First-principles data

Task: estimate the r2SCAN result for the (101) surface plane of tetragonal hafnium germanide (Hf2Ge) in I4/mcm, No. 140 (thickness t = 8.2 Å).
Answer: surface energy 2.15 J/m2

Task: estimate the HSE06 result for a (001) film of yttrium platinum germanide (YPt4Ge) (roughly 14 angstroms thick, using the ordered phase's crystallographic axes).
Answer: calculated band gap 0.00 eV

Task: estimate the PET-OMAD-S (machine-learned potential) result for a chlorine atom occupying a carbon lattice site (site 1 of 4) in trigonal Hf5ZrC4N2 in P3m1, No. 156 (1/16 substitution).
Answer: substitution energy 2.60 eV

Task: estimate the HLE17 result for hexagonal hafnium titanium gallium antimonide (Hf3Ti7Ga3Sb3) in P-62m, No. 189.
Answer: density of states within about 0.4 eV of the Fermi level 0.846 states/eV per atom

Task: estimate the PBEsol result for neutral gallium on the iridium site in orthorhombic Ti3Ir2CuGaAl2 in Amm2, No. 38 (simulation box of 27 atoms).
Answer: density of states within about 0.4 eV of the Fermi level 0.569 states/eV per atom

Q: What does HSE06+D3 give for a sheet of ScSe2 in P-1 (2 layers)?
A: The mean distance to the nearest neighbour is 2.548 Å, the height between the outermost atoms is 8.758 Å and the mean spacing of the layers is 5.554 Å.

Task: estimate the HSE06 result for orthorhombic AuCu2SbS4 in Fmm2, No. 42 (remark: doubtful).
Answer: calculated band gap 0.35 eV

Task: estimate the BEEF-vdW result for cubic Ba-Pt-Sn compound Ba3Pt4Sn4 in I-43m, No. 217.
Answer: density of states within about 0.4 eV of the Fermi level 0.653 states/eV per atom

Q: What does BLYP give for a manganese atom occupying a silicon lattice site (site 1 of 2) in α-silicon nitride (1/24 substitution)?
A: The calculated gap between filled and empty levels is 0.375 eV.

Task: estimate the PET-OMat-S (machine-learned potential) result for tetragonal Hf-Ti-Ir-Al compound HfTi3Ir2Al16 in I4mm, No. 107.
Answer: energy of formation -0.48 eV/atom

Q: What does r²SCAN+SOC give for a neutral palladium vacancy (site 2 of 5) in tetragonal Pd-Zn-Bi compound Pd12Zn3Bi in P4/mmm, No. 123 (32-atom simulation cell, with respect to the elemental phases) (remark: doubtful: it includes the strain energy of another functional's geometry)?
A: The defect formation energy is 0.63 eV.

Task: estimate the r2SCAN result for a zirconium atom occupying a tungsten lattice site in WC-type tungsten mononitride (1/18 substitution).
Answer: substitution energy -3.74 eV

Task: estimate the HSE06 result for orthorhombic Zn2Cd2STe3 in Cmm2, No. 35.
Answer: volume 29.5 Å³/atom

Task: estimate the LDA result for a neutral arsenic vacancy in trigonal calcium yttrium nickel arsenide (CaYNi2As2) in P-3m1, No. 164 (24-atom simulation cell, with respect to the elemental phases) (remark: doubtful: it includes the strain energy of another functional's geometry).
Answer: defect formation energy 4.42 eV

Task: estimate the HSE06 result for tetragonal Sr2Cu2ZnO2Se2 in I4/mmm, No. 139.
Answer: calculated widest gap near the Fermi level 1.968 eV and calculated gap between filled and empty levels 1.968 eV
Experimentally, Sr2Cu2ZnO2Se2 (I4/mmm) has a band gap of 2.2 eV.

Task: estimate the HSEsol result for tetragonal La5PSb4(100) surface in I4/mmm, No. 139 (thickness t = 9.0 Å).
Answer: calculated smallest direct gap 0.636 eV